At the SevenNet-l3i5 (machine-learned potential) level, CrY2N in R-3m, No. 166 shows a B_0 of 55 GPa.
At the EAM (force field) level, Au in Fm-3m shows an average volume per atom of 17.9 Å^3/atom. Measurements on it find a volume of 16.88 Å³/atom (293 K, diffraction).
According to SCAN, antiperovskite SnSr3O in Pm-3m, No. 221 (ε_[001] = +0.8%, uniaxial) has a strain energy E_s of 0.479 meV/atom and a uniaxial tensile stress (negative in compression) of 0.691 GPa.
At the DFT-PBEsol level, ScLaP2 in R-3m, No. 166 shows a stiffness matrix element C33 of 140.5 GPa, a stiffness matrix element C44 of 68.33 GPa, a Voigt-Reuss-Hill Poisson ratio ν_VRH of 0.257, a speed of sound (longitudinal, polycrystalline) of 5.826 km/s, a polycrystalline transverse sound velocity of 3.332 km/s and a Θ_D (elastic) of 392.4 K.
According to MACE-MPA-0 (machine-learned potential), ZrTe in I41md, No. 109 has an average volume per atom of 23.8 Å^3/atom. Experimentally, ZrTe (P-6m2) has a volume of 23.68 Å³/atom (diffraction).
At the MACE-MPA-0 (machine-learned potential) level, Sn3Ca2 in Immm, No. 71 shows an average volume per atom of 29.8 Å^3/atom.
According to HISS, Cd2HgZnTe4 in P3m1 (+6.75% shear strain between [0001] and [11-20]) has a theoretical E_g (direct) of 1.279 eV, a strain energy E_s of 7.115 meV/atom and a shear stress of 1.014 GPa.
According to AM05, PbPdF6 in R-3, No. 148 has a theoretical E_g (direct) of 1.831 eV.